Calculated properties

[DFT (r2SCAN)] ThOs2P2 (Pnma), (100) surface: WF = 4.75 eV
[r2SCAN+rVV10] cubic As4S6 (Fd-3m): bulk modulus = 6 GPa; vs observed: As4S6 (monoclinic alpha (orpiment), P21/c): bulk modulus 13.3 GPa (300 K, high-pressure powder XRD)
[DFT (r2SCAN)] TiNb15Co16Ge12Si4 (I-43m): magnetic moment per atom = 0.00 μB/atom
[DFT (r2SCAN)] tetragonal Pt3In5 (I4/mmm): mass density = 11.55 g cm⁻³, energy relative to competing phases = 45 meV per atom, atomisation energy per atom = 4.20 eV/atom, density of states at the Fermi level = 0.35 per eV per atom